{"compound": "LaLuS3", "space_group": "Pnma", "method": "r2SCAN", "cell volume per atom [Å3/atom]": 24.4}
{"compound": "C10H12N2", "space_group": "P21/c", "method": "r2SCAN+D3(BJ)", "cell volume per atom [Å3/atom]": 8.4, "measured": "volume 9.28 Å³/atom (298 K, diffraction)"}